Simulation summary

Q: What does DFT-PBE give for the (10-10) surface of 2H-SiC [P63mc] (13.4 Å film, hydrogen-capped)?
A: The calculated direct band gap is 2.931 eV.
In the lab, bulk SiC (3C, F-43m) shows a smallest direct gap of 6.0 eV (298 K).

Task: estimate the PBE0@PBE result for InGa5As6 [Cm, #8].
Answer: calculated direct band gap 1.504 eV

Task: estimate the revTPSS result for a (0001)-oriented slab of SiO2 (silicon dioxide) (with a thickness of about 9 Å).
Answer: calculated direct band gap 4.028 eV

Q: What does PBE0@PBE give for BaLaGaO4 (100) [I4mm, #107] (6.0 Å thick film)?
A: The calculated direct band gap is 3.520 eV.

Task: estimate the DFT-PBEsol result for In2PAs (11-20) [R3m, #160] (6.3 Å thick film).
Answer: calculated direct band gap 0.811 eV

Q: What does HSEsol give for WMo2S3Se3 [Cm, #8]?
A: The calculated direct band gap is 1.931 eV.

Task: estimate the rVV10 result for fluorite cadmium(II) fluoride (111) (12.5 Å thick film).
Answer: calculated direct band gap 3.248 eV
When bulk CdF2 (Fm-3m) is measured, the smallest direct gap is 8.7 eV.

Task: estimate the DFT (LDA) result for a 2D sheet of ZrSSe [P3m1, #156] (1 monolayer).
Answer: calculated direct band gap 1.152 eV

Q: What does DFT (LDA) give for baddeleyite-type NbNO (001) [P21/c, #14] (5.1 Å thick film)?
A: The calculated direct band gap is 1.549 eV.
Experiment gives NbNO (P21/c) a band gap of 2.1 eV (film).

Q: What does DFT-HSE06 give for the (100) surface of Cd2Hg3SeTe4 [Imm2] (9.1 Å film)?
A: The calculated direct band gap is 1.562 eV.

Task: estimate the rev-vdW-DF2 result for BiSbSeTe2 [P2/m] (remark: doubtful: the gap is so narrow that the bands may be crossed or inverted).
Answer: calculated direct band gap 0.040 eV

Task: estimate the PBE0@PBE result for a 2D sheet of W2SSe3 [P2/m, #10] (1 monolayer).
Answer: calculated direct band gap 2.878 eV